Calculated properties

DFT (PBE) run on monoclinic CdHg2ZnS4(010) surface in Cm, 6.2 Å film finished: theoretical minimum direct band gap = 1.356 eV
DFT (PBE) run on hexagonal Mg2PtSi(10-10) surface in P63/mmc, 3.7 Å film (remark: doubtful: it includes the strain energy of another functional's geometry) finished: surface energy per unit area = 1.20 J/m^2
DFT (PBEsol) run on tetragonal CoNi2Si6(100) surface in I4/mmm, 7.6 Å film finished: work function = 4.96 eV
DFT (PBE) run on orthorhombic silica in Ima2, N-for-O substitution (site 3 of 3), 4.17% N finished: theoretical maximum gap around the Fermi energy = 3.947 eV, theoretical gap between the highest occupied and lowest unoccupied levels = 0.894 eV; vs lab value: undoped SiO2 (amorphous, fused silica): band gap 9.0 eV (298 K)
rev-vdW-DF2 run on monoclinic SnPtS2Se2 in P2/m finished: theoretical minimum direct band gap = 0.518 eV
MACE-MPA-0 (machine-learned potential) run on orthorhombic YScAl2N4 in Cmmm (remark: doubtful: the cell and its end members may not have kept one structure) finished: mixing enthalpy with respect to Cmmm YSc3N4 and Cmmm YAl3N4 = 178.4 meV atom⁻¹
DFT (PBEsol) run on trigonal ditungsten carbide in P-31m, B-for-C substitution (site 1 of 2), 1 in 9 (remark: doubtful: it includes the strain energy of another functional's geometry) finished: energy of substitution = 0.01 eV
DFT (PBEsol) run on orthorhombic GeZrO4(100) surface in Cmmm, 9.8 Å film finished: electron affinity = 6.92 eV
PET-OMat-S (machine-learned potential) run on monoclinic PdPt3GeSi3 in Pm finished: E_f = -0.59 eV atom⁻¹
LDA (VWN) run on BaSrBiNbO6 in I-4 finished: theoretical Eg = 2.23 eV
DFT (PBE) run on B20 cobalt monosilicide(001) surface, 6.6 Å film (remark: doubtful: it includes the strain energy of another functional's geometry) finished: surface energy per unit area = 2.05 J/m^2
DFT (PBE) run on rhombohedral ScCdAlO4 in R3m finished: mean atomic volume = 12.1 Å^3/atom
rigid-ion Morse (force field) run on Zr2SnGeO8 in Immm finished: θD^el = 661.1 K
r2SCAN+rVV10 run on orthorhombic CoNiB2(100) surface in Pmn21, 4.5 Å film finished: N(EF) = 0.635 states/eV per atom
r2SCAN+rVV10 run on hexagonal TaGeC2(10-10) surface in P63mc, 8.4 Å film finished: work function = 4.38 eV
HSE06@PBE run on monoclinic SnSi2O6 in C2 finished: theoretical maximum gap around the Fermi energy = 5.064 eV, theoretical gap between the highest occupied and lowest unoccupied levels = 5.064 eV
WC run on wurtzite cadmium telluride(10-10) surface in P63mc, 7.9 Å film finished: theoretical Eg = 1.46 eV; vs lab value: CdTe (P63mc): band gap 1.47 eV (film, UV-Vis absorption)
BLYP run on monoclinic Pt2GeSi in P21/m finished: theoretical Eg = 0.00 eV
DFT-LDA run on 3R-niobium disulfide, sheet, 1 layer finished: DOS within ~0.2 eV of EF = 0.909 states/eV per atom
HSE06@PBE run on orthorhombic stannous sulfate in Pnma, sheet, 1 layer finished: theoretical Eg = 5.61 eV
DFT-LDA run on orthorhombic GaB2N3(100) surface in Imm2, 8.2 Å film finished: ionization potential (IP) = 6.10 eV
PBE+D4 run on monoclinic Na2CuF4(010) surface in P21/c, 4.6 Å film finished: magnetic moment per atom = 0.14 μB per atom
DFT (PBE) run on monoclinic NbMoO4 in P21/c finished: crystal density = 6.444 g/cm³, mean nearest-neighbour distance = 2.046 Å, unit cell dimension a = 5.085 Å, length of lattice vector b = 5.063 Å, c lattice constant = 5.063 Å, conventional unit cell angle β = 90.86 degrees
r2SCAN+rVV10 run on Pt2Mo-type VNi2(001) surface, 7.5 Å film finished: DOS within ~0.2 eV of EF = 1.353 states/eV per atom
DFT-LDA run on tetradymite-type Sb2SeTe2 in R-3m, sheet, 2 layers finished: energy of cleavage = 0.31 J/m^2
DFT (PBE) run on rhombohedral GaAlNP(11-20) surface in R3m, 3.5 Å film finished: electron affinity = 3.44 eV
r2SCAN+rVV10 run on monoclinic Hf2P3I3 in Pm, Se-for-I substitution (next to 4 Hf), 16.7% Se finished: DOS within ~0.4 eV of EF = 0.217 states/eV per atom
DFT (PBE) run on tetragonal Ca4AlBi in P4mm, Y-for-Ca substitution (5-fold site), 1 in 16 finished: energy of substitution = 0.56 eV
WC run on zinc blende indium arsenide(110) surface in F-43m, 13.1 Å film finished: theoretical minimum direct band gap = 0.440 eV; vs lab value: bulk InAs (cubic, F-43m): band gap 0.35 eV (293 K)
EAM (force field) run on monoclinic TiW(100) surface in P21/m, 5.5 Å film finished: surface energy per unit area = 2.27 J/m^2
PET-OMAD-S (machine-learned potential) run on rhombohedral ZrTiN2(10-10) surface in R-3m, 5.4 Å film finished: surface energy per unit area = 2.93 J/m^2
WC run on LaRh3B2 in P6/mmm finished: DOS within ~0.4 eV of EF = 0.453 states/eV per atom